Calculated properties

| formula | space group | system | method | remark | result | experiment |
|---|---|---|---|---|---|---|
| CdTe | - | - | PBEsol | - | bulk modulus K 42 GPa | bulk modulus 42 GPa (zincblende, powder, high-pressure XRD) |
| Ba2FeAuN | P4/mmm, no. 123 | - | PBEsol | - | bulk modulus K 66 GPa | - |
| Au2ZnSnS3Te | Cm, no. 8 | at the lattice parameters of Au2CdSnS3Te | r2SCAN+SOC | - | N(E) within ~0.2 eV of E_F 0.145 states/eV per atom | - |
| AlBN2 | R3m, no. 160 | uniaxial [0001] strain of +0.8% | M11 | - | computed energy gap 9.6 eV | - |
| D022 NbPd3 | I4/mmm | - | optB86b-vdW | - | cell volume per atom 15 Å^3/atom | volume 14.90 Å³/atom (diffraction) |
| Nb2V2CN3 | Pm, no. 6 | - | MS-B86bl | - | N(E) within ~0.2 eV of E_F 0.500 states/eV per atom | - |
| NaGeCl3 | R3c | - | r2SCAN | - | ΔH_f -1.4 eV per atom | - |
| K2Li4LaAcAs4 | C2/m, no. 12 | under biaxial strain of -0.5% in the (001) plane | HSE06 | - | computed lowest direct band-gap energy E_dir 1.495 eV | - |
| Ni2VPO7 | Cm | - | MACE-MPA-0 (machine-learned potential) | - | lowest q = 0 optical phonon frequency ν_opt (minus sign if imaginary) 115.2 cm-1 | - |
| AuGeTe4 | C2/m | - | BEEF-vdW | - | cell volume per atom 29 Å^3/atom | - |
| V2CuS4 | Imm2, no. 44 | - | r2SCAN | - | longest S bond length in the first coordination shell 2.350 Å | - |
| Cs2SF4Cl2 | I4/m, no. 87 | - | HSE03 | - | computed lowest direct band-gap energy E_dir 2.919 eV | - |
| AlB2-type CrB2 | - | - | MACE-MPA-0 (machine-learned potential) | without LO-TO splitting | highest Γ-point phonon frequency 917 cm-1 | - |
| Al7As5Sb2 | R3m, no. 160 | under 1.5 GPa | HISS | - | cell volume per atom 24 Å^3/atom | - |
| Ti4TaCo3 | P4/mmm | +1.6% uniaxial strain along [110], other dimensions held | PBEsol | - | N(E) within ~0.2 eV of E_F 1.019 states/eV per atom; elastic strain energy 2.706 meV atom⁻¹; axial stress under uniaxial loading (tensile positive) 3.939 GPa | - |
| ordered Sn0.5Si0.5O2 | Pnc2, no. 30 | - | optB86b-vdW | - | ΔH_f -2.2 eV per atom | - |
| In2ScAl2N5 | R3m, no. 160 | at the lattice parameters of In2GaAl2N5 | PBEsol | - | lowest q = 0 optical phonon frequency ν_opt (minus sign if imaginary) 51.68 cm-1 | - |
| AlIn2Se2S2 | C2/m, no. 12 | - | SG4 | - | N(E) within ~0.4 eV of E_F 0.209 states/eV per atom; mixing energy relative to In3Se2S2 and Al3Se2S2 in the C2/m structure 32.26 meV atom⁻¹ | - |
| defect stannite ZnGa2Se4 | - | - | r2SCAN | - | computed lowest direct band-gap energy E_dir 1.579 eV | band gap 2.44 eV (defective stannite, single crystal, 0 K, temperature-dependent optical absorption) |
| NbPdSi | Pnma | on the lattice of HfPdSi | PBEsol | - | mean NN distance 2.537 Å; mean distance between the niobium site and the 15 closest atoms 3.015 Å | - |
| BeCdGe2As4 | I-4, no. 82 | - | r2SCAN | without LO-TO splitting | highest Γ-point phonon frequency 470 cm-1 | - |
| Al2TeSe4 | I4/m, no. 87 | under 1 GPa | LDA | - | cell volume per atom 23 Å^3/atom | - |
| BaCaCu4Si4 | Cmmm | - | PBEsol | without LO-TO splitting | highest Γ-point phonon frequency 368 cm-1 | - |
| KLiMgTe2 | I-4m2, no. 119 | - | WC | - | computed lowest direct band-gap energy E_dir 2.296 eV | - |
| Ca4SSe2Te | P-4m2, no. 115 | - | HSE06 | - | computed lowest direct band-gap energy E_dir 3.706 eV | - |
| ZrVRu2 | Fm-3m, no. 225 | - | HSE06 | - | lowest q = 0 optical phonon frequency ν_opt (minus sign if imaginary) 144.3 cm-1 | - |
| WMo8 | I4/mmm | +3.6% biaxial strain in the (100) plane, other dimensions held | HSE06 | - | N(E) within ~0.2 eV of E_F 0.440 states/eV per atom; elastic strain energy 81.64 meV atom⁻¹; average in-plane stress (tensile positive) 21.64 GPa | - |
| NaAlP2S6 | C2, no. 5 | - | HSE06+D3 | - | ρ_calc 2.401 g/cm3; mean NN distance 2.146 Å; a-axis length 6.055 Å; b lattice parameter 10.50 Å; lattice parameter c 6.905 Å; conventional unit cell angle β 106.5 degrees | - |
| CdI2-type NiO2 | - | - | r2SCAN+D3(BJ) | - | cell volume per atom 10 Å^3/atom | - |
| HfIr2In | I4/mmm, no. 139 | - | PET-OMAD-S (machine-learned potential) | - | arithmetic mean of the Voigt and Reuss shear moduli 98.16 GPa; E_Hill 254.9 GPa; elastic constant C11 301.4 GPa; elastic constant C12 150.5 GPa; elastic constant C13 169.7 GPa; elastic constant C33 316.5 GPa | - |
| InGa2BSb4 | Pm, no. 6 | under biaxial strain of +1% in the (001) plane | AM05 | doubtful: the average over energy may be far from the value at the Fermi level itself, and can even change the other way | N(E) within ~0.2 eV of E_F 0.061 states/eV per atom | - |
| Ba3ZnO | Pm-3m, no. 221 | at the lattice parameters of Ca3ZnO | PBEsol | - | lowest q = 0 optical phonon frequency ν_opt (minus sign if imaginary) -92.13 cm-1 | - |